Computed values

GaSiSe3 (P-31m, #162) by hybrid DFT (HSE06) => calculated smallest valence-to-conduction band separation at the same k-point 1.98 eV, calculated band gap with SOC 1.57 eV
Ag3ClF2 (Pmmn, #59) by hybrid DFT (HSE06) => calculated smallest valence-to-conduction band separation at the same k-point 1.93 eV, calculated band gap with SOC 1.52 eV
RaY2F8 (C2/m) by hybrid DFT (HSE06) => calculated smallest valence-to-conduction band separation at the same k-point 9.46 eV, calculated band gap with SOC 9.36 eV, calculated smallest same-k valence-to-conduction gap with SOC 9.45 eV
NaAg3HfSe4 (P-43m) by hybrid DFT (HSE06) => calculated smallest valence-to-conduction band separation at the same k-point 2.63 eV, calculated band gap with SOC 2.10 eV, calculated smallest same-k valence-to-conduction gap with SOC 2.60 eV
K3NaCe2S6 (C2/m, #12) by hybrid DFT (HSE06) => calculated smallest valence-to-conduction band separation at the same k-point 2.56 eV, calculated band gap with SOC 2.42 eV
C6H8ClNO2 (P2_1/c, #14) by r2SCAN+rVV10 => calculated smallest valence-to-conduction band separation at the same k-point 3.66 eV
SrCu2SiSe4 (I222, #23) by hybrid DFT (HSE06) => calculated smallest valence-to-conduction band separation at the same k-point 1.31 eV, calculated band gap with SOC 1.31 eV
Bi3O4At (P4/mmm, #123) by hybrid DFT (HSE06) => calculated smallest valence-to-conduction band separation at the same k-point 1.85 eV, calculated band gap with SOC 0.63 eV, calculated smallest same-k valence-to-conduction gap with SOC 0.67 eV
Cs3AgF5 (P4/mbm) by DFT (r2SCAN) => calculated smallest valence-to-conduction band separation at the same k-point 1.68 eV
CsTl4Cl5 (Immm) by hybrid DFT (HSE06) => calculated smallest valence-to-conduction band separation at the same k-point 3.59 eV, calculated band gap with SOC 3.30 eV, calculated smallest same-k valence-to-conduction gap with SOC 3.36 eV
KY3F10 (Fm-3m) by hybrid DFT (HSE06) => calculated smallest valence-to-conduction band separation at the same k-point 9.16 eV, calculated band gap with SOC 9.15 eV
Fr2AmO2F4 (C2/m, #12) by hybrid DFT (HSE06) => calculated smallest valence-to-conduction band separation at the same k-point 3.74 eV
C19H12BrN3O2 (P-1, #2) by hybrid DFT (HSE06) => calculated smallest valence-to-conduction band separation at the same k-point 2.19 eV, calculated band gap with SOC 2.19 eV
Cd3UO6 (R-3, #148) by DFT (r2SCAN) => calculated smallest valence-to-conduction band separation at the same k-point 2.05 eV, calculated band gap with SOC 1.84 eV
SrCd2Br6 (C2/m, #12) by hybrid DFT (HSE06) => calculated smallest valence-to-conduction band separation at the same k-point 3.91 eV, calculated band gap with SOC 3.80 eV, calculated smallest same-k valence-to-conduction gap with SOC 3.80 eV
double perovskite Gd2ZnTiO6 by hybrid DFT (HSE06) => calculated smallest valence-to-conduction band separation at the same k-point 4.80 eV [expt.: band gap = 3.8 eV (powder, diffuse reflectance)]
AgHg4F10 (C2/m, #12) by DFT (r2SCAN) => calculated smallest valence-to-conduction band separation at the same k-point 0.80 eV, calculated band gap with SOC 0.79 eV
Rb2Ca2UO6 (C2/m) by DFT (r2SCAN) => calculated smallest valence-to-conduction band separation at the same k-point 2.57 eV, calculated band gap with SOC 2.24 eV
HgH2S (C2/m, #12) by hybrid DFT (HSE06) => calculated smallest valence-to-conduction band separation at the same k-point 1.87 eV, calculated band gap with SOC 1.48 eV, calculated smallest same-k valence-to-conduction gap with SOC 1.76 eV
CdNpTiO6 (P-31c, #163) by r2SCAN+U => calculated smallest valence-to-conduction band separation at the same k-point 2.39 eV, calculated band gap with SOC 2.29 eV
AgMnCl3 (R-3) by hybrid DFT (HSE06) => calculated smallest valence-to-conduction band separation at the same k-point 4.03 eV
monoclinic AlNbO4 by GW (G0W0@r2SCAN) => calculated smallest valence-to-conduction band separation at the same k-point 5.67 eV, Z factor at the valence band edge 0.76, quasiparticle residue at the bottom of the conduction band 0.80, calculated band gap with SOC 5.44 eV, calculated smallest same-k valence-to-conduction gap with SOC 5.67 eV
NdMn2O5 (Pbam, #55) by hybrid DFT (HSE06) (remark: 4f levels left out) => calculated smallest valence-to-conduction band separation at the same k-point 3.14 eV
ScIn3F6 (I4/m, #87) by hybrid DFT (HSE06) => calculated smallest valence-to-conduction band separation at the same k-point 3.46 eV, calculated band gap with SOC 2.67 eV